Computed values

InSbTe3 [P2/m], without spin polarization; r2SCAN+rVV10; E_f -0.26 eV per atom
Tm4Pt3 [R-3]; DFT (r2SCAN); E_f -1.27 eV per atom
CoAl31 [Pm-3m]; DFT (r2SCAN); E_f -0.01 eV per atom
SrTaSe3 [P63/mmc]; r2SCAN+rVV10; E_f -1.37 eV per atom
Ge7WF32 [R3m]; optB86b-vdW; E_f -2.37 eV per atom
MgHf3O [Cmcm]; DFT (r2SCAN); E_f -1.02 eV per atom
neptunium(III) iodide (NpI3) [Cmcm]; r2SCAN+rVV10; E_f -1.43 eV per atom; vs measured: formation enthalpy = -120 kcal/mol, or -1.3 eV/atom (298 K)
RbHgAs [P63/mmc]; DFT (r2SCAN); E_f -0.45 eV per atom
Pb5Bi4 [C2/m]; r2SCAN+rVV10; E_f 0.06 eV per atom
TlHP2O7 [P21/c]; r2SCAN+rVV10; E_f -1.87 eV per atom
Ba4Ag4Si2Te9 [Pbam]; DFT (r2SCAN); E_f -1.01 eV per atom
CsSiTe3 [Cc]; DFT (r2SCAN); E_f -0.59 eV per atom
CsCl-type CoSi [Pm-3m]; DFT (r2SCAN); E_f -0.33 eV per atom; vs measured: CoSi (P213): formation enthalpy = -95 kJ/mol (give or take 0.021, at 298 K, by Knudsen effusion mass spectrometry)
SrTa2O4 [Pbcm]; hybrid DFT (HSE06); E_f -2.72 eV per atom
Rb16Fe15PdF48 [Fmmm]; r2SCAN+U; E_f -2.75 eV per atom
molybdenum oxide trifluoride (MoOF3) [Imm2]; HSE06+D3; E_f -2.34 eV per atom
CO2 [R-3c]; DFT (r2SCAN); E_f -1.35 eV per atom
Sr2InN [Cmcm]; DFT (r2SCAN); E_f -0.65 eV per atom
Nd4O4Se3 [Amm2]; DFT (r2SCAN); E_f -3.02 eV per atom
Zn16Hf7TiO32 [C2/m]; r2SCANh; E_f -2.50 eV per atom
Sc2Ni3P4 [Cmce]; DFT (r2SCAN); E_f -0.89 eV per atom
Pd5Ag2Bi [I4/mmm]; DFT (r2SCAN); E_f -0.17 eV per atom
UFe4Al8 [I4/mmm]; DFT (r2SCAN); E_f -0.31 eV per atom
Sc6CoCu5 [Immm]; DFT (r2SCAN); E_f -0.27 eV per atom